We ran r²SCAN+D3(BJ)-ATM on V2CSb (space group P63/mmc) and found that its computed band gap is 0.00 eV.
We ran DFT (PBEsol) on Nb5Ir4Pd (space group P4/mmm) (uniaxial [001] strain of +1%) and found that its volume is 15.7 Å³ per atom.
When TiW2AlC2 (space group P63/mmc) is calculated with DFT (r2SCAN), the lattice constant a is 2.982 Å, the lattice constant c is 18.86 Å, the density is 10.67 g/cm³ and the mean distance to the nearest neighbour is 2.237 Å.
We ran BLYP on TiFe3Cd2 (space group P4/mmm) (at the lattice parameters of TiFe3Al2) and found that its density of states within about 0.2 eV of the Fermi level is 0.820 states/eV per atom, its spin polarisation near the Fermi level is -43.38 % and its largest spin moment on one atom is 1.937 μB.
When MgHgZnSe3 (space group P63mc) (at 6 GPa) is calculated with vdW-DF-cx, the electron effective mass is 0.07 electron masses.
When K2NiCl5 (space group I4mm) (on the lattice of Rb2NiCl5) is calculated with DFT (r2SCAN), the magnetic moment is 0.12 μB per atom.
When Ni3C (space group P6322) (+1.5% biaxial strain in the (10-10) plane) is calculated with hybrid DFT (HSE06), the volume is 9.6 Å³ per atom.
We ran MACE-MPA-0 (machine-learned potential) on Zr3Ru2Cu (space group P4/mmm) and found that its elastic constant C44 is 39.97 GPa, its Poisson's ratio (Hill average) is 0.358, its longitudinal speed of sound in a polycrystal is 4.973 km/s, its transverse speed of sound in a polycrystal is 2.341 km/s and its elastic Debye temperature is 301.3 K.
When NaMnAs (space group P4/nmm) is calculated with DFT (LDA) (remark: not the ground state), the density of states within about 0.2 eV of the Fermi level is 0.601 states/eV per atom, the spin polarisation near the Fermi level is 3.32 % and the largest spin moment on one atom is 1.740 μB. As measured, it has an ordered moment of 4.01 μB (for Mn, at 14 K, by neutron diffraction).
When AlInBi4Se8 (space group P2/m) (+1% uniaxial strain along [100]) is calculated with DFT (PBEsol) (remark: doubtful: it relaxed to a cell whose proportions differ from the given one's by over 8%), the computed band gap is 0.00 eV.
We ran rMS-RPBEl on Ir12Co2Ni (space group I4/m) (+1.6% isotropic strain within the (001) plane) and found that its magnetic moment is 0.32 μB per atom.
When 1T-NbS2 (space group P-3m1) is calculated with MVS, the density of states within about 0.2 eV of the Fermi level is 0.600 states/eV per atom and the mean Fermi velocity is 4.519 10⁵ m/s.
When Y3As2Bi (space group P-3m1) is calculated with DFT (r2SCAN), the density of states within about 0.4 eV of the Fermi level is 0.153 states/eV per atom.
We ran DFT (PBEsol) on BaSrAgSb (space group F-43m) and found that its volume is 32.1 Å³ per atom.
We ran DFT (PBEsol) on ScV2In4 (space group I4/mmm) (at 8 GPa) and found that its density of states within about 0.2 eV of the Fermi level is 0.614 states/eV per atom.
We ran hybrid DFT (HSE06) on Ag2PbSiSe2Te2 (space group C2) and found that its formation energy is -0.31 eV per atom.
We ran DFT (PBEsol) on Al2S3 (dialuminum trisulfide) (space group I41md) and found that its electron effective mass is 0.41 electron masses.
We ran hybrid DFT (HSE06) on LiAgIn2Se4 (space group I-4) (+2% biaxial strain in the (100) plane, other dimensions held) and found that its computed band gap is 1.72 eV.
We ran DFT (r2SCAN) on SrMgGe4 (space group P6/mmm) and found that its volume is 22.0 Å³ per atom.
When Mo3P2 (space group P4/mbm) is calculated with DFT (r2SCAN), the density is 8.256 g/cm³, the mean distance to the nearest neighbour is 2.483 Å, the lattice constant a is 6.657 Å, the lattice constant c is 3.175 Å and the mean distance from the P site to its 9 nearest neighbours is 2.563 Å.
When Hf4GaGeC2 (space group P-6m2) is calculated with MACE-MPA-0 (machine-learned potential), the elastic constant C44 is 101.6 GPa, the Poisson's ratio (Hill average) is 0.253, the longitudinal speed of sound in a polycrystal is 4.822 km/s, the transverse speed of sound in a polycrystal is 2.774 km/s and the elastic Debye temperature is 362.9 K.
We ran DFT (PBEsol) on Ca2NiSi3 (space group P-62m) and found that its volume is 19.0 Å³ per atom.
We ran DFT (r2SCAN) on La4YZr3Bi2Sb2 (space group C2) and found that its density is 7.380 g/cm³, its mean distance to the nearest neighbour is 3.174 Å, its lattice constant a is 6.373 Å, its lattice constant b is 17.50 Å, its lattice constant c is 6.374 Å and its β of the conventional cell is 91.20 °.
We ran DD-RSH-CAM on K2PbMnV2O8 (space group P-3m1) and found that its largest spin moment on one atom is 4.672 μB.
We ran DFT (PBEsol) on KLaTi2O6 (space group Fm-3m) and found that its transverse speed of sound in a polycrystal is 4.655 km/s and its elastic Debye temperature is 677.2 K.
When Hf4TiC5 (space group R-3m) (on the lattice of Ta4TiC5) is calculated with hybrid DFT (HSE06), the density of states within about 0.2 eV of the Fermi level is 0.101 states/eV per atom.
We ran MACE-MPA-0 (machine-learned potential) on Pd5AuSn4 (space group Immm) (remark: without LO-TO splitting) and found that its highest zone-center phonon is 196 cm⁻¹.
When YInN2 (space group C2/m) is calculated with DFT (r2SCAN), the hole mass (harmonic mean over directions) is 0.629 m_e.
When B4AlP3As2 (space group Imm2) is calculated with DFT (r2SCAN), the hole mass (harmonic mean over directions) is 0.298 m_e, the shear modulus (Hill average) is 114.7 GPa, the Young's modulus (Hill average) is 268.5 GPa, the Poisson's ratio (Hill average) is 0.170 and the Vickers hardness (empirical estimate) is 17.32 GPa.
We ran DFT (r2SCAN) on TiTa2Ge6 (space group C222) (+1.6% uniaxial strain along [001]) (remark: doubtful) and found that its energy relative to the unstrained cell is 4.120 meV/atom.
When TiPt2Al4 (space group R-3m) is calculated with WC, the density of states within about 0.2 eV of the Fermi level is 0.559 states/eV per atom, the spin polarisation near the Fermi level is 55.77 % and the largest spin moment on one atom is 0.555 μB.
We ran DFT (r2SCAN) on HfTiCu (space group P4/nmm) and found that its formation energy is -0.13 eV per atom.